- F$_{8}$PtSn in C2, #5: HSE06 calculated lowest direct bandgap 4.39 eV
- Cl$_{6}$TiTl$_{2}$ in Fm$\bar{3}$m, #225: r2SCAN+rVV10 mean atomic volume 25.4 Å³ per atom
- Be$_{3}$Mo$_{2}$Si in P6$_{3}$/mmc, #194: r2SCAN ΔH$_{f}$ -0.39 eV per atom
- AlFeHO$_{4}$ in C2/m, #12: r2SCAN+rVV10 ΔH$_{f}$ -2.02 eV per atom
- B$_{2}$Hf$_{2}$Ir$_{5}$Ti in P4/mbm, #127: PBE net magnetization 0.00 Bohr magnetons per atom
- Au$_{3}$CuMn$_{5}$ in C2, #5: r2SCAN calculated band gap 0.00 eV
- FeH$_{4}$MgO$_{4}$ in P$\bar{3}$m1, #164: r2SCAN+rVV10 net magnetization 0.00 Bohr magnetons per atom
- Ca2VO4 in P42/ncm: HSE06 net magnetization 0.00 Bohr magnetons per atom
- KMn2AsS in Cmmm: r2SCAN maximum local magnetic moment 3.91 μ_B, saturation magnetisation μ_0M_s 0.00 T, energy gain of the FM state over the most stable alternative spin configuration -495 meV per magnetic atom
- CrO2 in I41/amd: r2SCAN+U mass density 4.45 g/cm^3, total density of states (TDOS) at E$_{F}$ 0.241 per eV per atom; vs expt.: CrO2 (P42/mnm): density = 4.8 g/cm³ (powder)
- Fe3Ge8Te8 in Cm: r2SCAN magnitude of the spin polarization at the Fermi level 11 %
- B$_{2}$CdF$_{8}$ in I4/m, #87: r2SCAN0 mean atomic volume 13.3 Å³ per atom; vs expt.: B2CdF8 (Pbca): volume = 12.00 Å³/atom (293 K, diffraction)
- As$_{7}$CsK$_{2}$ in Cc, #9: r2SCAN net magnetization 0.00 Bohr magnetons per atom
- F$_{3}$RbXe in P6$_{3}$/mmc, #194: HSE06 calculated band gap 2.98 eV
- Bi$_{2}$Mn$_{2}$Se$_{5}$ in P$\bar{3}$m1, #164: r2SCAN+rVV10 calculated band gap 1.22 eV
- NaHfF5 in Fmm2: HSE06 ΔH$_{f}$ -3.56 eV per atom